First-principles data

Compound, Space group, Case, measured, Theory, Remark, Average volume per atom [Å³ per atom]
ordered Mg₀.₇₅Zn₀.₂₅O, Pm-3m, -, -, PBEsol, -, 9.4
PbGeSiO₆, P2, -, -, SCAN, -, 17.6
ordered Hg₀.₅Zn₀.₅Te, P-4m2, -4.5% [001] uniaxial strain, -, PBE, -, 32.4
InTaSe₄, P-6m2, -, -, rev-vdW-DF2, -, 23.8
AlB3N4, Pm, -, -, rev-vdW-DF2, -, 7.6
HfGeSi₂Se₈, P3m1, -, -, LDA, -, 48.5
LiHgP, F-43m, biaxially strained by +2% in the (111) plane, -, PBE, -, 20.0
cubic ThO₂, -, biaxially strained by +2% in the (001) plane, unstrained ThO2 (Fm-3m): volume 14.57 Å³/atom (diffraction), PBEsol+D3(BJ)-ATM, -, 14.5
tetragonal BaNi₂As₂, -, +1% [001] uniaxial strain, -, PBE, -, 20.6
AuSbSe₂, P3m1, -, -, PBE, -, 30.4
Nb2TiMoO8, Pmmm, -, -, PET-OMat-S (machine-learned potential), doubtful: it relaxed to a cell whose proportions differ from the given one's by over 8%, 12.0
SnSiGe2, P-4m2, +1.2% uniaxial strain along [001], -, r²SCAN, -, 24.9